First-principles data

[DFT-HSE06] tetragonal TlSe (I4/mcm): calculated band gap = 0.88 eV; vs observed: band gap 0.74 eV (298 K)
[r²SCANh] skutterudite iridium triantimonide, on the r2SCAN structure: calculated band gap = 0.75 eV
[revPBE] triclinic niobium(V) iodide (P-1, triclinic) (remark: it relaxed far from the starting structure): calculated band gap = 1.08 eV; vs observed: NbI5 (phase not stated): band gap 1.0 eV
[an optimally tuned hybrid with spin-orbit coupling] pyrochlore Y2Ti2O7 (Fd-3m), on the r2SCAN structure: calculated band gap = 4.84 eV
[HSE06+D3] Sr2CuO2Cl2 (I4/mmm): calculated band gap = 2.79 eV; vs observed: optical gap 2.0 eV (roughly, at the peak of the charge-transfer exciton, at an unstated temperature, from the optical absorption spectrum)
[mTASK] monoclinic disodium trititanate (P2_1/m, monoclinic), on the r2SCAN structure: calculated band gap = 4.26 eV; vs observed: optical gap 3.7 eV (pristine, undoped, UV-vis diffuse reflectance)
[r²SCAN with spin-orbit coupling] tetragonal TiAg2Cs2S4 (P4_2/mcm, tetragonal), on the r2SCAN+rVV10 structure: calculated band gap = 1.77 eV; vs observed: band gap 2.44 eV (optical absorption)
[HSE06+D3] marshite (copper monoiodide): calculated band gap = 2.74 eV; vs observed: band gap 3.12 eV (γ, zincblende, direct)
[r²SCAN0] monoclinic InKSe2 (C2/c, monoclinic): calculated band gap = 3.51 eV; vs observed: InKSe2 (C2/c): band gap 2.71 eV (film, UV/visible spectroscopy)
[CAM-B3LYP] La2Ti2O7 (P21), on the r2SCAN structure: calculated band gap = 7.61 eV; vs observed: optical gap 4.0 eV
[r²SCAN0] orthorhombic CdEuGeS4 (Ama2, orthorhombic): calculated band gap = 3.32 eV; vs observed: band gap 2.5 eV (orthorhombic)
[DFT-HSE06] Magnéli phase tetravanadium heptoxide, on the r2SCAN+U structure: calculated band gap = 1.57 eV; vs observed: band gap 0.15 eV
[PBE0] pyrite-type manganese diselenide: calculated band gap = 2.42 eV
[vdW-DF2] monoclinic Zn2MoO7Te (P2_1, monoclinic): calculated band gap = 3.27 eV
[PBE+D3] alpha-ThSi2-type LaSi2 (I41/amd): calculated band gap = 0.00 eV; vs observed: band gap 0 eV (tetragonal, a metal, no gap)
[B3LYP] calcium ferrite-type strontium indium oxide: calculated band gap = 3.61 eV; vs observed: band gap 3.6 eV (tunnel structure)